crystal	space group	functional	cell volume per atom [Å^3/atom]	experimental value
Ru4Ni	Immm	MACE-MPA-0 (machine-learned potential)	13.5	-
CaZnSi	P63/mmc	r²SCAN+rVV10	20.8	-
CoPt3Cu4	C2	MACE-MPA-0 (machine-learned potential)	13.4	-
Al2In3GaN2As4	Cm	PET-OMAD-S (machine-learned potential)	20.5	-
Zr3C2N	C2/m	SevenNet-l3i5 (machine-learned potential)	12.9	-
Al (aluminium)	P4132	PBEsol	16.7	Al (Fm-3m): volume 16.41 Å³/atom (diffraction)
Hf3Pt2Ag3	P-62m	HSE06	19.1	-
K2MnI5	I4mm	HSE06	44.5	-